| crystal | symmetry | system | measured | functional | calculated band gap [eV] |
|---|---|---|---|---|---|
| zinc-blende BeSe | - | under uniaxial strain of -2.4% in the [110] direction | unstrained BeSe (adamantine, F-43m): band gap = 4.3 eV (300 K) | WC | 3.4 |
| AuY | #221 | lattice parameters set to LuAu values | - | RPBE | 0.0 |
| w-BN | - | - | BN (phase not stated): band gap = 6.0 eV | BLYP | 5.5 |
| zinc-blende AsB | - | under uniaxial strain of +1.5% in the [111] direction | unstrained AsB (zincblende, F-43m): band gap = 1.83 eV (single crystal, UV-Vis transmission) | HSE06@PBE | 1.8 |
| C15 ScAl2 | Fd-3m | - | band gap = 0 eV (C15 (Cu2Mg type), a metal, no gap) | PBEsol | 0.0 |
| AlBAs2 | R3m | - | - | GW (G0W0 from PBE) | 1.0 |
| Se2TlY | #166 | - | - | HSE06 | 1.8 |
| CSi | #156 | - | CSi (α, P63mc): band gap = 2.99 eV (300 K, indirect) | GW (G0W0 from PBE) | 1.3 |
| half-Heusler LiZnAs | F-43m | - | band gap = 1.51 eV (300 K, optical absorption edge) | PBEsol | 0.7 |
| AsB2Bi | #115 | lattice parameters set to B2AsSb values | - | HSE03 | 0.7 |
| In2NP | R3m | - | - | PBE | 0.0 |
| ordered Sc0.5Ga0.5N | #115 | lattice parameters set to ScAlN2 values | - | mBJ | 3.4 |
| BaBi2Mg2 | #12 | - | - | LDA | 0.7 |
| C2HfSi | #160 | under biaxial strain of +0.5% in the (0001) plane | - | PBE | 1.3 |
| SrSb | P-62m | - | - | HSE06 | 0.0 |
| B2C2La | #127 | - | - | LDA | 0.0 |